First-principles data

Q: What does HSE06+D3(BJ) give for TiSn3S8 (space group P-3m1)?
A: The calculated largest energy gap near the Fermi level is 1.345 eV and the calculated E_LUMO − E_HOMO is 1.345 eV.

Measurements on undoped Si (open-framework Si24, Cmcm) find a band gap of 1.3 eV (quasidirect).
Task: estimate the HSE06 hybrid DFT result for Bi on a lattice site (Bi_Si) (site 1 of 3) in open-framework silicon (Si24) (space group Cmcm) (1 in every 60 substituted).
Answer: calculated largest energy gap near the Fermi level 0.705 eV and calculated E_LUMO − E_HOMO 0.000 eV

Q: What does DFT (PBEsol) give for Si substituting for Al (site 4 of 6) in ScAl3N4 (space group P3m1) (1 in 18)?
A: The calculated largest energy gap near the Fermi level is 2.670 eV and the calculated E_LUMO − E_HOMO is 0.000 eV.

When undoped BaZrO3 (cubic perovskite, Pm-3m) is measured, the band gap is 5.33 eV.
Task: estimate the HSE06 hybrid DFT result for P incorporated on the O sublattice (P_O) in cubic perovskite barium zirconate (1 in every 24 substituted).
Answer: calculated largest energy gap near the Fermi level 1.385 eV, calculated E_LUMO − E_HOMO 1.366 eV, M_tot per cell 1 μB and largest on-site spin moment 0.330 μB

Q: What does DFT (PBEsol) give for a free-standing 2D crystal of LaOAt?
A: The calculated largest energy gap near the Fermi level is 3.023 eV and the calculated E_LUMO − E_HOMO is 3.023 eV.

Task: estimate the evGW@r2SCAN result for a neutral Mg-on-Ca antisite defect (Mg_Ca) in Rb2CaMgSb2 (space group P-4m2) (24-atom supercell).
Answer: calculated largest energy gap near the Fermi level 2.035 eV and calculated E_LUMO − E_HOMO 2.035 eV

Q: What does HSE06 hybrid DFT give for S incorporated on the Te sublattice (S_Te) (site 2 of 2) in RbScTe2 (space group R3m) (1 in every 14 substituted)?
A: The calculated largest energy gap near the Fermi level is 1.779 eV and the calculated E_LUMO − E_HOMO is 1.779 eV.

Q: What does evGW@r2SCAN give for a neutral vacancy on the Se sublattice (V_Se) in spinel magnesium indium selenide (28-atom supercell)?
A: The calculated largest energy gap near the Fermi level is 1.489 eV and the calculated E_LUMO − E_HOMO is 1.489 eV.

Experiment gives Cu2ZnGeS4 (I-4) a band gap of 2.25 eV (single crystal, spectroscopic ellipsometry at room temperature).
Task: estimate the DD-r2SCANH result for kesterite copper zinc germanium sulfide (space group I-4).
Answer: calculated largest energy gap near the Fermi level 1.887 eV and calculated E_LUMO − E_HOMO 1.887 eV

Q: What does HISS give for S incorporated on the Te sublattice (S_Te) in HgZn3Se3Te (space group P3m1) (1 in every 4 substituted)?
A: The calculated largest energy gap near the Fermi level is 0.976 eV and the calculated E_LUMO − E_HOMO is 0.976 eV.

When undoped CuGaO2 (R-3m) is measured, the band gap is 2.55 eV (powder, optical absorption).
Q: What does DFT (PBEsol) give for Rh incorporated on the Cu sublattice (Rh_Cu) in 3R-copper gallium oxide (with 14.3% rhodium)?
A: The calculated largest energy gap near the Fermi level is 0.327 eV and the calculated E_LUMO − E_HOMO is 0.000 eV.

Q: What does HSE06 hybrid DFT give for Br substituting for Cl (3-fold site) in Y2NCl3 (space group Pbcn) (1 in 12)?
A: The calculated largest energy gap near the Fermi level is 4.838 eV and the calculated E_LUMO − E_HOMO is 4.838 eV.

Q: What does r2SCAN meta-GGA give for stannite Cu2HgSiTe4?
A: The calculated largest energy gap near the Fermi level is 0.300 eV and the calculated E_LUMO − E_HOMO is 0.300 eV.

Q: What does r2SCAN meta-GGA give for SiGe3C4 (space group Cm)?
A: The calculated largest energy gap near the Fermi level is 2.660 eV and the calculated E_LUMO − E_HOMO is 2.660 eV.

Task: estimate the HSE06 hybrid DFT result for a neutral O interstitial (O_i) in potassium difluorophosphate (KPO2F2) (space group Pnma) (24-atom supercell).
Answer: calculated largest energy gap near the Fermi level 6.416 eV and calculated E_LUMO − E_HOMO 6.416 eV

Q: What does DD-RSH-CAM give for a neutral Al-on-As antisite defect (Al_As) (site 1 of 4) in InAl5P2As4 (space group P1) (24-atom supercell) (remark: doubtful: the moment doesn't fit the electron count, so bands are partly filled on this k-mesh)?
A: The calculated largest energy gap near the Fermi level is 0.577 eV, the calculated E_LUMO − E_HOMO is 0.000 eV, the M_tot per cell is 1 μB and the largest on-site spin moment is 0.111 μB.

Q: What does DD-r2SCANH give for a neutral Ag-on-K antisite defect (Ag_K) in KAgC2 (space group P4/mmm) (32-atom supercell)?
A: The calculated largest energy gap near the Fermi level is 3.845 eV and the calculated E_LUMO − E_HOMO is 3.845 eV.

Q: What does N12-SX give for a neutral Se-on-Te antisite defect (Se_Te) in Sn2Se3Te (space group Pm) (24-atom supercell)?
A: The calculated largest energy gap near the Fermi level is 0.703 eV and the calculated E_LUMO − E_HOMO is 0.703 eV.

Q: What does evGW0@r2SCAN give for Te incorporated on the Se sublattice (Te_Se) (site 2 of 3) in Cd3ZnSSe3 (space group P3m1) (1 in every 12 substituted)?
A: The calculated largest energy gap near the Fermi level is 1.353 eV and the calculated E_LUMO − E_HOMO is 1.353 eV.

Task: estimate the DD-RSH-CAM result for CoAsO4 (space group Pnc2).
Answer: calculated largest energy gap near the Fermi level 4.848 eV and calculated E_LUMO − E_HOMO 4.848 eV

Measurements on undoped CaSnO3 (R-3) find a band gap of 4.4 eV (powder, optical absorption).
Q: What does DFT-LDA give for P incorporated on the O sublattice (P_O) in ilmenite-type calcium stannate (1 in every 24 substituted) (remark: doubtful)?
A: The calculated largest energy gap near the Fermi level is 1.439 eV.

Task: estimate the revTPSS result for Cs3CdH5 (space group I4/mcm).
Answer: calculated largest energy gap near the Fermi level 3.117 eV and calculated E_LUMO − E_HOMO 3.117 eV

Q: What does r2SCAN+rVV10 give for a neutral vacancy on the Si sublattice (V_Si) (site 2 of 2) in BaSr2Mn2Si4O14 (space group C2) (46-atom supercell) (remark: doubtful)?
A: The calculated largest energy gap near the Fermi level is 0.701 eV.

Task: estimate the r2SCAN meta-GGA result for Ga substituting for Cd (site 2 of 5) in Cd7ZnS8 (space group Amm2) (1 in 14).
Answer: calculated largest energy gap near the Fermi level 1.506 eV and calculated E_LUMO − E_HOMO 0.000 eV